{"compound": "InGa3Te2Se2", "space_group": "R3m", "system": "(0001) in-plane biaxial strain of -1%", "method": "HSE06+D3(BJ)", "calculated minimum vertical band gap [eV]": 1.031, "strain-induced change in total energy [meV/atom]": 1.747, "average in-plane stress (σ_xx + σ_yy)/2 (tensile > 0) [GPa]": -1.056}
{"compound": "HfPt2Se5Te", "space_group": "Cm", "method": "DSH+SOC", "calculated minimum vertical band gap [eV]": 0.859}
{"compound": "magnesium zinc oxide MgZn3O4", "space_group": "Pmmm", "system": "keeping the MgCd3O4 lattice", "method": "hybrid DFT (HSE06)", "calculated minimum vertical band gap [eV]": 1.847, "experiment": "MgZn3O4 (alloy, P63mc): band gap 3.83 eV (film, optical absorption)"}
{"compound": "GeSi3", "space_group": "P-4m2", "system": "-1.5% biaxial strain in the (001) plane", "method": "sX-LDA", "calculated minimum vertical band gap [eV]": 0.931}
{"compound": "barium bismuth niobium oxide Ba2BiNbO6", "space_group": "R-3", "method": "hybrid DFT (HSE06)", "calculated minimum vertical band gap [eV]": 3.201, "experiment": "Ba2BiNbO6 (double perovskite, R-3): smallest direct gap 3.24 eV (film, UV-vis transmission and reflection)"}
{"compound": "zinc tin nitride", "space_group": "R-3m", "method": "DSH", "calculated minimum vertical band gap [eV]": 1.948}
{"compound": "magnesium cadmium zinc sulfide Mg2Cd2ZnS5", "space_group": "Imm2", "method": "revTPSS", "calculated minimum vertical band gap [eV]": 2.142}
{"compound": "Cu4TiSe4", "space_group": "I-42m", "system": "on the lattice of Cu4TiS4", "method": "HLE17", "calculated minimum vertical band gap [eV]": 1.776, "experiment": "unstrained Cu4TiSe4 (cubic, sulvanite-related 2x2x2 superstructure, F-43c): smallest direct gap 1.31 eV (powder, diffuse reflectance)"}
{"compound": "indium aluminum phosphide InAl2P3", "space_group": "I-4m2", "system": "6 GPa", "method": "hybrid DFT (HSE06)", "calculated minimum vertical band gap [eV]": 2.450}
{"compound": "potassium silver arsenide K3Ag3As2", "space_group": "R-3m", "method": "hybrid DFT (HSE06)", "calculated minimum vertical band gap [eV]": 1.722}
{"compound": "barium lanthanum tantalum oxide Ba2LaTaO6", "space_group": "C2/m", "method": "hybrid DFT (HSE06)", "calculated minimum vertical band gap [eV]": 5.184}
{"compound": "monoclinic arsenic triselenide", "space_group": "P21/c", "system": "(010) biaxial strain, ε_∥ = +2.25%, ε_⊥ = 0", "method": "HSE12", "calculated minimum vertical band gap [eV]": 2.544, "experiment": "unstrained As2Se3 (phase not stated): smallest direct gap 2.2 eV (single crystal, optical absorption and photoconduction)"}
{"compound": "barium trisulfide", "space_group": "P-421m", "system": "(001) biaxial strain, ε_∥ = +1.5%, ε_⊥ = 0", "method": "vdW-DF-C09", "calculated minimum vertical band gap [eV]": 1.319, "experiment": "BaS3 (P-421m): optical gap 2.6 eV (give or take 0.1, at room temperature, from a Tauc plot of transmittance, on a polycrystalline film)"}
{"compound": "TlAlPAs", "space_group": "R3m", "method": "hybrid DFT (HSE06)", "calculated minimum vertical band gap [eV]": 0.848}
{"compound": "body-centered tetragonal zinc oxide", "system": "uniaxial [001] strain of +2.4%, laterally clamped", "method": "hybrid DFT (HSE06)", "calculated minimum vertical band gap [eV]": 2.338, "experiment": "unstrained ZnO (hexagonal, P63mc): band gap 3.3 eV"}
{"compound": "LiGeNO", "space_group": "R3m", "method": "B1WC", "calculated minimum vertical band gap [eV]": 3.896}